* CdCl2-type cobaltous chloride: r2SCAN+rVV10 fit to orders, Monte Carlo T_N (fit to magnetic configurations) 36 K [measured: Néel temperature = 24.9 K]